DFT results

A (0001) slab of copper zirconium phosphide Cu$_{2}$ZrP$_{2}$ (P-3m1, trigonal) (12.2-Å-thick slab) was studied in RPBE, where its work function equals 4.4 eV.
A (111) slab of gold (≈12 Å thick, Au → Ag substitution at the outermost Au sites) was studied in PBEsol, where its work function equals 4.7 eV.
Within PBE, a (001) film of In (about 12 Å thick, with Mg for the outermost In) is found to have a work function of 3.3 eV.
A neutral Ge vacancy in a sheet of GeSe (36-atom cell) was studied in PBE, where its work function equals 4.9 eV.
A (11-20) slab of ordered Ta$_{0.5}$Nb$_{0.5}$C (P-6m2, hexagonal) (9.1-Å-thick slab) was studied in PBE, where its work function equals 3.9 eV.
Within rSCAN, the (100) surface of ZrSiTe (P4/nmm) (7.4 Å film) is found to have a work function of 4.6 eV.
Within LDA, the (010) surface of In2GaN2As (Imm2) (5.6 Å film) is found to have a work function of 4.6 eV.
Experimentally, C (P63/mmc) has a work function of 4.8 eV (film, 7 layers, Kelvin probe force microscopy in ultra-high vacuum). An ultrathin sheet of graphite (carbon) (P6$_{3}$/mmc, hexagonal) (layer number N = 1) was studied in HSE03 (remark: doubtful), where its work function equals 4.3 eV.
Within PBEsol, a (001) slab of intermetallic MoAl$_{12}$ (Im-3, cubic) (3.8-Å-thick slab) is found to have a work function of 4.2 eV.
A sheet of CrCo3O8 (R-3m) (2 layers) was studied in LDA, where its work function equals 7.9 eV.
A (111) slab of gamma′-TaCo$_{3}$ (6.2-Å-thick slab) was studied in LDA, where its work function equals 5.2 eV.
Within PBEsol, the (11-20) surface of ZnSiSb2 (R3m) (6.4 Å film) is found to have a work function of 4.8 eV.
Experiment gives NbSe2 (P63/mmc) a work function of 5.9 eV. A sheet of NbSe2 (P63/mmc) (4 layers) was studied in SCAN, where its work function equals 5.7 eV.
An ultrathin sheet of WMoTe$_{2}$S$_{2}$ was studied in HSEsol (remark: doubtful: this k-mesh is coarse for a metal), where its work function equals 4.7 eV.
A (001) slab of lautite (CuAsS) (10.9-Å-thick slab) was studied in r²SCAN, where its work function equals 5.0 eV.
A (10-10) slab of palladium chromium antimonide PdCrSb$_{2}$ (P-3m1, trigonal) (10.6-Å-thick slab) was studied in PBEsol, where its work function equals 4.7 eV.
Within PW91, a (010) slab of ordered Mg$_{0.5}$Zn$_{0.5}$O (t$_{film}$ ≈ 11 Å, surface ∥ parent {10-10}_hex, Cu replacing the outermost Mg) is found to have a work function of 6.1 eV.
Within PBEsol, a (100) slab of titanium monosilicide (Cmmm, orthorhombic) (14.5-Å-thick slab) is found to have a work function of 3.9 eV.
Within optB88-vdW, a neutral P vacancy (site 1 of 3) in a sheet of SiP (36-atom cell) (remark: doubtful: the k-mesh, or the interpolation on it, may be too coarse) is found to have a work function of 5.2 eV.
Within r2SCAN+SOC, a (111) slab of α′-Ag$_{3}$In (9.8-Å-thick slab) is found to have a work function of 4.4 eV.
Within LDA, a (100) slab of MoGeSi (Pmn2$_{1}$, orthorhombic) (3.4-Å-thick slab) is found to have a work function of 4.6 eV.
An ultrathin sheet of copper(II) bromide was studied in PBE, where its work function equals 6.0 eV.
The (110) surface of HfTaSi (Fmmm) (6.7 Å film) was studied in LDA, where its work function equals 3.9 eV.
A (010) slab of D011 nickel trialuminide (3.7-Å-thick slab) was studied in r²SCAN, where its work function equals 4.2 eV.